{"formula": "NaAg4Br5 (sodium silver bromide)", "sg": "I4/mmm, #139", "xc": "HSE06", "calculated bandgap energy [eV]": 2.24}
{"formula": "Zn3MoN4 (zinc molybdenum nitride)", "sg": "Pmn21, #31", "case": "-1% isotropic strain within the (001) plane", "xc": "HSE06", "calculated bandgap energy [eV]": 3.27}
{"formula": "Li2HfI6 (lithium hafnium iodide)", "sg": "R-3, #148", "xc": "rVV10", "calculated bandgap energy [eV]": 1.92}
{"formula": "SnSi6C", "sg": "Pm", "xc": "HISS", "remark": "doubtful: the cell isn't fully relaxed", "calculated bandgap energy [eV]": 0.00}
{"formula": "CuAg2C3N3Se3", "sg": "Cm, #8", "xc": "r²SCAN", "calculated bandgap energy [eV]": 2.03}
{"formula": "HfPt2S2Se4", "sg": "P3m1, #156", "xc": "r²SCAN+rVV10", "calculated bandgap energy [eV]": 0.47}
{"formula": "TiNbGe (titanium niobium germanide)", "sg": "Ima2, #46", "xc": "HSE06", "calculated bandgap energy [eV]": 0.00}
{"formula": "CsYIn2I4Br2", "sg": "P1, #1", "case": "+2% [001] uniaxial strain, lateral dimensions fixed", "xc": "LDA", "calculated bandgap energy [eV]": 2.14}
{"formula": "CsCo2P2 (cesium cobalt phosphide)", "sg": "I4/mmm, #139", "case": "-1.6% [001] uniaxial strain", "xc": "GAM", "calculated bandgap energy [eV]": 0.00}
{"formula": "HgTe", "sg": "P3221", "case": "+1.2% shear strain between [11-20] and [0001]", "xc": "PBEsol+D3(BJ)", "calculated bandgap energy [eV]": 0.20, "measured": "unstrained HgTe (zincblende, F-43m): band gap 0.0 eV (298 K, zero-gap, direct)"}
{"formula": "CsCl-type strontium telluride", "sg": "Pm-3m, #221", "xc": "LDA", "calculated bandgap energy [eV]": 0.35, "measured": "SrTe (Fm-3m): smallest direct gap 3.6 eV (optical spectroscopy)"}
{"formula": "V2GeSi3", "sg": "Amm2", "xc": "HSE06", "calculated bandgap energy [eV]": 0.00}